Within GGA-PBE, hafnium(IV) silicate (space group No. 216) (biaxially strained by +2% in the (111) plane) (remark: without LO-TO splitting) is found to have a maximum zone-center phonon frequency (no LO-TO splitting) of 1031 cm^-1. Experimentally, unstrained HfSiO4 (I41/amd) has a highest zone-centre phonon of 1022 cm⁻¹ (powder, Raman spectroscopy). Ge3Si5 (space group No. 156) was studied in PET-OMAD-S (machine-learned potential), where its ΔE_f equals 0.01 eV per atom.